Calculations on Al4SnSiTe2 [#82] with HSE06 hybrid DFT yield a calculated band gap of 1.6 eV.

Calculations on a neutral N-site vacancy (site 2 of 6) in GaAl5N6 [#38] (48-atom cell, from the pure elements) with r2SCAN meta-GGA yield a defect formation energy of 5.9 eV.

Calculations on the (11-20) facet of Zn4S3Te [#160] (7.8 Å film) with DFT (PBEsol) yield a calculated band gap of 2.0 eV.

Calculations on Sc2Cu2Sn [#127] with PET-MAD-S 1.6 (machine-learned potential) (remark: without LO-TO splitting) yield a highest-frequency Γ mode without LO–TO splitting of 245 cm⁻¹.

Calculations on a Cl dopant on a Te site in Cd3ZnS3Te [#160] (1 in 4) with OFR2 (remark: doubtful: it includes the strain energy of another functional's geometry) yield a substitution energy of -0.1 eV.

With DFT-LDA, we obtain for the (001) surface of HfTa5W6 [Immm] (20.5 Å film) a near-Fermi-level density of states (DOS, window half-width ≈ 0.2 eV) of 0.900 states/eV per atom.

Calculations on a neutral Si-on-Ge antisite (next to 3 Ge, 2 Si, 2 Ti and 3 V) in Ti3VGe4Si4 [C2] (36-atom cell, from the pure elements) with DFT (PBEsol) yield a defect formation energy of -0.3 eV.

With r2SCAN meta-GGA, we obtain for the (110) facet of Sc5CoGa4 [#123] (9.1 Å film) a WF of 3.8 eV.

Calculations on the (010) facet of Ca3YHf2As6 [#12] (5.9 Å film) with r2SCAN meta-GGA yield an E_surf of 1.3 J/m2.

Calculations on the (11-20) facet of MgZn3Se3Te [#160] (10.3 Å film) with HISS+SOC yield a calculated minimum vertical band gap of 2.811 eV.

Calculations on an Au dopant on a Nb site in wolframite-type ScNbO4 (1 in 4) with HSE06 hybrid DFT yield a calculated largest Eg near the Fermi energy of 3.244 eV and a calculated E_gap (HOMO-LUMO) of 3.244 eV. Measurements on undoped ScNbO4 (monoclinic wolframite-type, P2/c) find a band gap of 4.8 eV (powder, UV-vis diffuse reflectance).

With DFT (PBEsol), we obtain for the (110) surface of CoNi2Ga3 [P4/mmm] (8.0 Å film) a WF of 4.9 eV.

With HSE06 hybrid DFT, we obtain for Cd2HgS2Te [#119] a calculated minimum vertical band gap of 0.973 eV and a directionally averaged hole effective mass (harmonic mean) of 0.234 m0.

With BEEF-vdW, we obtain for CaSc2Pt3 [#123] a near-Fermi-level density of states (DOS, window half-width ≈ 0.4 eV) of 0.535 states/eV per atom.

Calculations on the (010) facet of Cu2SiTe3 [#9] (12.5 Å film) with r2SCAN meta-GGA yield an electron affinity (EA) of 5.0 eV.

With r2SCAN meta-GGA, we obtain for the (11-20) surface of LiReO3 [R3c] (10.1 Å film) a near-Fermi-level density of states (DOS, window half-width ≈ 0.2 eV) of 0.407 states/eV per atom.